Simulation summary

[vdW-DF-cx] Ti5Si3 (space group P63/mcm): magnetic moment per atom = 0.00 μB/atom
[GGA-PBE] Bi4O3(BO3)2 (space group P21/c): electronic dielectric constant = 5.42
[HSE] CdI2-type GeI2: mean atomic volume = 39.8 Å^3/atom [measured: GeI2 (P-6m2): volume 32.94 Å³/atom (diffraction)]
[vdW-DF-cx] strontianite (SrCO3) (space group Pnma): rigidity modulus μ of the isotropic aggregate = 32.0 GPa, polycrystalline elastic modulus E = 82.1 GPa, isotropic Poisson's ratio = 0.282, elastic stiffness coefficient c11 = 72.3 GPa, elastic stiffness coefficient c12 = 32.2 GPa, elastic stiffness coefficient c13 = 44.1 GPa [measured: shear modulus 32 GPa (strontianite (aragonite type), single crystal, 298 K, from single-crystal stiffnesses, Brillouin spectroscopy)]